Calculated properties

Within r2SCAN, wurtzite ZnSe is found to have a volume per atom of 22.7 A^3/atom. In experiments on it, the volume is 22.39 Å³/atom (diffraction).

LaTaSi3 (space group P63/mmc) was studied in r2SCAN, where its electronic DOS in a window of about ±0.2 eV centered on the Fermi energy equals 0.422 states/eV per atom.

PbSnSSe (space group R3m) was studied in HSE03, where its calculated electronic band gap equals 0.34 eV.

ZnSnTe2 (space group R-3m) was studied in HSE06, where its electronic DOS in a window of about ±0.2 eV centered on the Fermi energy equals 0.122 states/eV per atom.

Within rev-vdW-DF2, Te2As2Se (space group R-3m) is found to have a calculated electronic band gap of 0.29 eV. Measurements on Te2As2Se (amorphous) find an optical gap of 0.83 eV (298 K, photon energy where absorption coefficient is about 8 cm-1, optical transmission).

Ti4ZnPt (space group Cmmm) was studied in SOGGA, where its volume per atom equals 15.4 A^3/atom.

triclinic Mg2V2O7 (-1% biaxial strain parallel to (010)) was studied in HSE06, where its calculated electronic band gap equals 4.30 eV.

ordered Ta0.25Nb0.75NiGa (space group P-43m) was studied in PBEsol, where its volume per atom equals 15.3 A^3/atom.

Within HISS, V2TaSn (space group Cmcm) is found to have an electronic DOS in a window of about ±0.2 eV centered on the Fermi energy of 0.487 states/eV per atom.

MgGeN2 (space group R3m) (+1% biaxial strain parallel to (10-10)) was studied in r2SCAN, where its calculated Eg^dir equals 0.519 eV. Experiment gives MgGeN2 (Pna21) a band gap of 4.28 eV (film, optical transmittance).

SrY3Si4 (space group Cm) was studied in PET-OMAD-S (machine-learned potential), where its volume per atom equals 22.1 A^3/atom.

Pt7Ni2 (space group P-31m) (+2.4% biaxial strain parallel to (11-20)) was studied in MEAM (force field) (remark: without LO-TO splitting), where its ω_max(Γ) equals 179 cm^-1.

Au2AgIn (space group C2/m) was studied in vdW-DF-C09, where its electronic DOS in a window of about ±0.2 eV centered on the Fermi energy equals 0.306 states/eV per atom, its mean Fermi velocity ⟨vF⟩ equals 11.51 10⁵ m/s, its direction-averaged Drude plasma frequency equals 8.523 eV and its product of resistivity and electron mean free path, averaged over directions equals 8.765 10⁻¹⁶ Ω m².

ordered In0.5Al0.5As0.5Sb0.5 (space group Pmm2) was studied in r²SCAN+D4, where its volume per atom equals 28.3 A^3/atom.

In2Al2Te5S (space group Cm) was studied in r²SCAN+D3(BJ), where its mean S–neighbor distance (2 nearest neighbors) equals 2.284 angstrom and its mean Te–neighbor distance (2 nearest neighbors) equals 2.724 angstrom.

SrAgGa (space group Imm2) was studied in PBEsol, where its volume per atom equals 23.5 A^3/atom.

Nb2V2GeSi (space group P4mm) was studied in PBEsol, where its bulk modulus B equals 201 GPa.

Within HSE03, ordered MgSe0.5Te0.5 (space group I-42d) is found to have a calculated electronic band gap of 3.02 eV.

Within r2SCAN, MgCdVO4 (space group Cm) is found to have an E_form of -2.21 eV atom⁻¹.

Gd3YO4F4 (space group Cm) was studied in PBEsol, where its E_form equals -3.88 eV atom⁻¹.

Within SOGGA, YLaSi2 (space group Pmc21) is found to have an E_form of -0.86 eV atom⁻¹.

In3SbAs2 (space group I-4m2) was studied in PBEsol, where its frequency of the lowest Γ-point optical mode (negative values denote imaginary frequencies) equals 39.50 cm^-1, its orientation-averaged phonon thermal conductivity at 300 K equals 10.48 W m⁻¹ K⁻¹, its lattice thermal conductivity perpendicular to the c axis at 300 K equals 11.34 W m⁻¹ K⁻¹, its c-axis phonon thermal conductivity κph at T = 300 K equals 8.755 W m⁻¹ K⁻¹ and its isotropic average of the lattice thermal conductivity tensor at 300 K in the absence of isotopic disorder equals 10.51 W m⁻¹ K⁻¹.

Rb3RhF6 (space group R-3) was studied in LDA, where its E_form equals -2.54 eV atom⁻¹.

Within MS1, ordered In0.5Al0.5S (space group Cm) (remark: doubtful: it includes the strain energy of another functional's geometry) is found to have an E_form of -0.85 eV atom⁻¹.